We ran DFT (r2SCAN) on LuY₃H₄ (Fm-3m) and found that its volume is 17 Å³/atom.
We ran DFT (r2SCAN) on Sm3ZrBi5 (P63/mcm) and found that its volume is 29 Å³/atom.
We ran r²SCAN+rVV10 on Sc(OH)₂Br (C2/c) and found that its volume is 15 Å³/atom.
Measurements on RbAs (P212121) find a volume of 34.27 Å³/atom (diffraction). We ran DFT-PBE on RbAs (P212121) and found that its volume is 37 Å³/atom.
We ran DFT-PBE on Ga(OH)F2 (Pna21) and found that its volume is 11 Å³/atom.
We ran r²SCAN+rVV10 on Bi₄GeTe₇ (P-3m1) and found that its volume is 34 Å³/atom.
When NaCaY₂F₉ (P-3) is calculated with r²SCAN0, the volume is 12 Å³/atom.
We ran r²SCAN+rVV10 on KNiGe (P4/nmm) and found that its volume is 28 Å³/atom.